Calculated properties

When rhombohedral CaPdF6 in R-3 is calculated with GW (G0W0 from r²SCAN), the calculated smallest direct gap is 6.124 eV.

We ran OFR2 on rhombohedral Al4Ga3P7 in R3m and found that its calculated smallest direct gap is 2.063 eV.

We ran HSE06+D3(BJ) on MgNbVO2F8 in Cm and found that its calculated smallest direct gap is 4.789 eV.

We ran mBJ+SOC on rhombohedral ordered Ga0.5Al0.5P0.5As0.5 in R3m (on the lattice of InAlPAs) and found that its calculated smallest direct gap is 1.456 eV.

We ran optB86b-vdW on monoclinic SnCuYSe2S in Cc and found that its calculated smallest direct gap is 1.430 eV.

We ran DD-RSH-CAM on orthorhombic CdBe4SSe4 in Imm2 and found that its calculated smallest direct gap is 4.202 eV.

We ran AM05 on trigonal ordered Rb0.5Na0.5ZnP in P-3m1 and found that its calculated smallest direct gap is 0.893 eV.

We ran r²SCAN+rVV10 on K3NbS4 in I-43m and found that its calculated smallest direct gap is 2.468 eV.

When monoclinic SnHgLi2SeTe3 in Cm is calculated with LAK, the calculated smallest direct gap is 1.038 eV.

We ran DFT-PBEsol on Föppl-structure lithium peroxide (+1% biaxial strain in the (11-20) plane) and found that its calculated smallest direct gap is 2.155 eV. Experimentally, unstrained LiO (P63/mmc) has an optical gap of 3.0 eV (powder, 295 K, UV/Vis diffuse reflectance).

We ran B3PW91 on SrSe2 in C2/c (on the lattice of SrS2) and found that its calculated smallest direct gap is 1.770 eV.

When trigonal ordered Rb0.5K0.5CdAs in P-3m1 is calculated with HSE12, the calculated smallest direct gap is 0.728 eV.